Benchmark for Li2Co(PO4)F (Pnma)

Volume. Calculations give 10.01 Å³/atom with r2SCAN+U and 9.89 Å³/atom with r2SCAN+U+rVV10. Experiment gives 10.08 Å³/atom (293 K, diffraction).